## MnIrBe2 in Fm-3m
DFT (r2SCAN) results
net magnetization: 0.00 μ_B/atom

## Rb3Sb2Br9 in P-3m1
HSEsol results
calculated band gap: 2.29 eV
expt.: optical gap = 2.48 eV (at an unstated temperature)

## CuBeO2 in P42/mmc
r²SCAN+U results
bulk modulus K: 194 GPa

## Bi2NiO5 in P21/c
r²SCAN+U+rVV10 results
calculated band gap: 0.80 eV